Simulation summary

1. SrMg2Bi2 (P-3m1): SevenNet-l3i5 (machine-learned potential) bulk elastic modulus 32 GPa
2. Cd3HgTe4 (P-43m), +2% isotropic strain within the (001) plane: PET-OMat-S+D3(BJ) (machine-learned potential) mean atomic volume 35.2 Å³ per atom
3. BaSrHfTiO6 (F-43m): HSE06 calculated E_gap 3.84 eV
4. GeHf2O6 (C222), ε_biax = +2% in the (100) plane, all other strains zero: PBE (remark: doubtful) hole eff. mass (directional harmonic avg.) 2.857 m_e
5. MoSSe (P-3m1): r2SCAN+rVV10 calculated minimum direct band gap 1.697 eV
6. cubic KTaO3, -4.5% strain along the [111] axis, no transverse cell relaxation: PET-OMat-S (machine-learned potential) energy relative to the unstrained structure 27.61 meV/atom, uniaxial stress σ (positive in tension) -15.62 GPa
7. GeSi9 (Cm), at a pressure of 3 GPa: HSE06@PBE calculated E_gap 1.06 eV
8. defect chalcopyrite ZnGa2S4 (I-4), +1% biaxial strain in the (001) plane: r2SCAN electron band mass 0.24 m_e
9. fcc Pd: LDA (VWN) DOS within ~0.2 eV of EF 2.246 states/eV per atom, Fermi-surface average of vF 2.787 10⁵ m/s
10. Ir3HgN (Pm-3m): PET-OMat-S (machine-learned potential) mean atomic volume 14.5 Å³ per atom
11. WGeSi2O8 (C2/m): mBJ calculated E_gap 0.55 eV
12. SnMgS2 (P4mm): rev-vdW-DF2 mean atomic volume 24.4 Å³ per atom
13. LiZnGa2 (P2/m): PBEsol mean atomic volume 15.3 Å³ per atom
14. Mn3GaN (Pm-3m), spins ferromagnetic: LDA DOS within ~0.4 eV of EF 0.842 states/eV per atom, spin polarisation of the electronic states near the Fermi level -11.03 %, highest spin moment of any atom 0.795 Bohr magnetons [lab value: Mn3GaN (cubic, Pm-3m): ordered moment = 2.34 μB (for Mn, 4.2 K)]
15. AgInTe2 (R3m), +1.6% biaxial strain in the (11-20) plane: vdW-DF-cx DOS within ~0.2 eV of EF 0.196 states/eV per atom, Fermi-surface average of vF 3.460 10⁵ m/s, energy relative to the unstrained structure 2.479 meV/atom, average of the two in-plane principal stresses (tension taken as positive) 0.715 GPa
16. Ti2NbN2 (R3m): PET-OMAD-S (machine-learned potential) (remark: without LO-TO splitting) maximum zone-center phonon frequency (no LO-TO splitting) 593 cm⁻¹
17. GaIn2As2Sb (P3m1): PET-OMAD-S (machine-learned potential) mean atomic volume 28.4 Å³ per atom
18. ZrMoSi4 (Cmme): r2SCAN DOS within ~0.4 eV of EF 0.249 states/eV per atom
19. Mn3Ga (P21/m), +1% isotropic strain within the (010) plane: SevenNet-l3i5 (machine-learned potential) (remark: doubtful) mean atomic volume 12.2 Å³ per atom
20. Ba2ZrTiO6 (P4mm), -3% isotropic strain within the (001) plane: B3LYP calculated E_gap 4.51 eV [lab value: unstrained Ba2ZrTiO6 (alloy, Pm-3m): band gap = 3.3 eV (diffuse reflectance)]
21. ZrTiSe2Te2, nanosheet: WC (remark: doubtful) vacuum work function 4.92 eV
22. Hf3PtS8 (R-3m): PET-MAD-S 1.6 (machine-learned potential) mean atomic volume 22.3 Å³ per atom
23. Al3NPAs (P3m1), uniaxial [0001] strain of -2.4%: PBEsol lattice parameter a 3.678 Å, lattice parameter c 8.875 Å, crystallographic density Dx 3.209 g/cc, average transverse strain 0.646 %
24. CrOCl, nanosheet: optB86b-vdW highest spin moment of any atom 2.865 Bohr magnetons
25. BaI2 (R-3m): optB88-vdW lowest optical phonon frequency at Γ (imaginary shown as negative) 26.64 cm⁻¹
26. Ge5Si (Imm2), uniaxial [100] strain of -2%: GFN1-xTB (tight binding) (remark: without LO-TO splitting) maximum zone-center phonon frequency (no LO-TO splitting) 324 cm⁻¹
27. LiAgFeTe2 (C2/m): PBEsol (remark: not the ground state) crystallographic density Dx 5.630 g/cc, average nearest-neighbor distance ⟨dNN⟩ 2.677 Å, lattice parameter a 7.673 Å, length of lattice vector b 7.500 Å, lattice parameter c 5.337 Å, conventional-cell β 125.1 deg
28. Bi2Te2Se (R-3m), -4.5% isotropic strain within the (0001) plane: SevenNet-0+D3(BJ) (machine-learned potential) energy relative to the unstrained structure 21.29 meV/atom, average of the two in-plane principal stresses (tension taken as positive) -2.428 GPa
29. PtAl (P4/mmm): PBEsol mean atomic volume 14.3 Å³ per atom
30. KBiHf2O6 (P4/mmm): PBE0@PBE calculated minimum direct band gap 4.913 eV
31. Rb2K3Cl5 (C2/m), ε_biax = +2.4% in the (010) plane, all other strains zero: WC calculated E_gap 4.93 eV
32. rutile-type ZrO2 (P42/mnm), +1.2% isotropic strain within the (001) plane: rigid-ion Morse (force field) energy relative to the unstrained structure 5.027 meV/atom, average of the two in-plane principal stresses (tension taken as positive) 5.181 GPa